Computed values

| formula | space group | case | functional | remark | formation energy [eV per atom] | observed |
|---|---|---|---|---|---|---|
| HfZrSe6 | - | sheet | GGA-PBE | - | -1.07 | - |
| Bi3SbSe2STe3 | Cm | - | PET-MAD-S 1.6+D3(BJ) (machine-learned potential) | - | -0.30 | - |
| Hg$_2$AsI | R3m | - | GGA-PBEsol | - | -0.13 | - |
| Al$_3$AsSb$_2$ | P3m1 | - | r²SCAN | doubtful: it includes the strain energy of another functional's geometry | -0.35 | - |
| La$_2$HfTiO$_7$ | Imma | - | PW91 | - | -3.52 | - |
| w-InN | - | - | GGA-PBEsol | - | -0.14 | formation enthalpy = -17.6 kJ/mol (wurtzite, 298 K) |
| epsilon-Lu$_2$S$_3$ | - | - | PBEsol+D3 | - | -2.19 | - |
| Ga$_3$PAsSb | Cm | - | PET-MAD-S 1.6 (machine-learned potential) | - | -0.37 | - |
| RbO$_3$Br | R3m | - | MACE-MPA-0 (machine-learned potential) | doubtful: it relaxed to a cell whose proportions differ from the given one's by over 8% | -0.85 | formation enthalpy = -367.3 kJ/mol, or -0.7613 eV/atom (298.15 K, National Bureau of Standards evaluation of thermochemical measurements) |
| CoNiPtSi6 | Imm2 | - | GGA-PBEsol | - | -0.52 | - |
| Hf$_4$TiSnSiGeO$_{16}$ | Pmmm | - | MACE-MPA-0 (machine-learned potential) | - | -2.96 | - |
| SnSiO4 | Pc | - | r²SCAN | - | -2.24 | - |
| Ag3NbO4 | C2/c | - | GGA-PBEsol | - | -1.16 | - |
| NbWS$_4$ | Cm | 2D sheet, layer number N = 1 | PET-OMat-S (machine-learned potential) | doubtful: it includes the strain energy of another functional's geometry | -0.94 | - |
| ordered Al$_{0.25}$In$_{0.5}$Ga$_{0.25}$Te$_{0.25}$Se$_{0.75}$ | Cm | - | PET-OMAD-S+D3(BJ) (machine-learned potential) | - | -0.41 | - |
| ordered BiTa$_{0.5}$Nb$_{1.5}$Ge$_2$Sb | I4mm | - | GGA-PBEsol | - | -0.28 | - |
| RbBSe$_3$ | P2$_1$/c | - | MS2 | doubtful: it includes the strain energy of another functional's geometry | -0.64 | - |
| PtPdSe$_2$S$_2$ | P2$_1$/c | - | GGA-PBEsol | - | -0.29 | - |
| Hf5TiCr2N8 | I4/mmm | - | vdW-DF2 | doubtful: it includes the strain energy of another functional's geometry | -1.54 | - |
| NbSnS$_2$Se$_2$ | Pmm2 | - | PET-OMAD-S (machine-learned potential) | doubtful: it includes the strain energy of another functional's geometry | -0.50 | - |
| LaAl2GaO6 | R3 | - | GGA-PBE | doubtful: it includes the strain energy of another functional's geometry | -2.65 | - |
| FeNiB$_2$ | Pmn2$_1$ | - | PET-OMat-S (machine-learned potential) | - | -0.30 | - |
| Ge3Sn3N8 | R-3m | - | PBE+D3(BJ) | doubtful: it includes the strain energy of another functional's geometry | -0.03 | - |
| Ba$_3$Pd$_6$P$_3$Sb$_2$As | Cm | - | PET-OMAD-S (machine-learned potential) | - | -0.75 | - |
| AlBNP | Cm | - | PET-OMat-S (machine-learned potential) | - | -0.39 | - |
| Si$_5$C$_3$Ge$_2$ | C2 | - | LDA | doubtful: it includes the strain energy of another functional's geometry | 0.11 | - |
| BeFeNi$_2$ | P4/mmm | - | SevenNet-0 (machine-learned potential) | - | -0.21 | - |
| ordered Ta$_{0.5}$Nb$_{0.5}$C | P$\bar{6}$m2 | - | GGA-PBEsol | - | -0.23 | - |
| CoCuSn$_2$ | P$\bar{3}$m1 | - | r²SCAN | - | 0.07 | - |
| geikielite (MgTiO3) | R-3 | - | GGA-PBEsol | - | -3.08 | formation enthalpy = -1570 kJ/mol (298 K, Kubaschewski's thermochemical tables) |
| Ti$_3$VO$_8$ | Cm | - | TPSS | doubtful: it includes the strain energy of another functional's geometry | -2.87 | - |
| Na$_3$AgSb$_4$Se$_7$S | Cm | - | PET-OMat-S (machine-learned potential) | - | -0.52 | - |